Computed values

Al3 In2 P3 S3 in Pmm2, no. 25
functional: N12-SX
calculated minimum vertical band gap: 2.485 eV

ordered CuGe₀.₅Sn₁.₅O₃ in Cm, no. 8
functional: HSE
calculated minimum vertical band gap: 1.412 eV

YAB (YAl₃B₄O₁₂), at 12 GPa
functional: GGA-PBEsol
calculated minimum vertical band gap: 5.588 eV
experimental value: YAl3B4O12 (R32) at ambient pressure: optical gap 7.29 eV (vacuum-ultraviolet transmission cutoff)

LiIn5S4Se4 in P-42m
functional: GW (G0W0@HSE06)
calculated minimum vertical band gap: 2.509 eV

C1 Ga2 S1 in P4̄m2, no. 115, on the lattice of Al2CS
functional: HSE
calculated minimum vertical band gap: 2.732 eV
directional harmonic mean hole mass ⟨1/m_h*⟩⁻¹: 0.342 m_e

Hf3 O18 Si3 Y4 in Cm, no. 8, on the lattice of Y4Hf3Ti3O18
functional: HSE
calculated minimum vertical band gap: 5.157 eV

Ba2CdS3 in Pnma, +3.6% shear strain between [100] and [001]
functional: HSE06@PBE
calculated minimum vertical band gap: 3.034 eV

ordered ZnGeP₀.₅As₁.₅ in C2, no. 5
functional: M06
calculated minimum vertical band gap: 1.753 eV